At the SevenNet-l3i5 (machine-learned potential) level, hexagonal Nb5Si3 [P63/mcm, no. 193] shows a volume of 16.5 Å³/atom. Measurements on Nb5Si3 (I4/mcm) find a volume of 15.91 Å³/atom (diffraction).
According to GGA-PBEsol, monoclinic MgZnSe2 [Cm, no. 8] has a volume of 24.2 Å³/atom.
At the LDA level, rhombohedral Sn4S7Se [R3m, no. 160] shows a volume of 22.9 Å³/atom.
At the Stillinger-Weber (force field) level, CdHgS2 [P3m1] (+2% uniaxial strain along [11-20]) shows a volume of 25.2 Å³/atom.
At the MACE-MPA-0 (machine-learned potential) level, rhombohedral WTaCAl [R3m, no. 160] shows a volume of 14.2 Å³/atom.
At the r²SCAN level, tetragonal SrHg2Si2 [I4/mmm, no. 139] shows a volume of 22.9 Å³/atom.
At the SevenNet-l3i5+D3(BJ) (machine-learned potential) level, hexagonal PF5 [P63/mmc, no. 194] shows a volume of 13.7 Å³/atom.
According to PET-OMat-S (machine-learned potential), Sb [Pm-3m] (at 1 GPa) has a volume of 29.1 Å³/atom. When Sb (Pm-3m) at ambient pressure is measured, the volume is 31.55 Å³/atom (diffraction).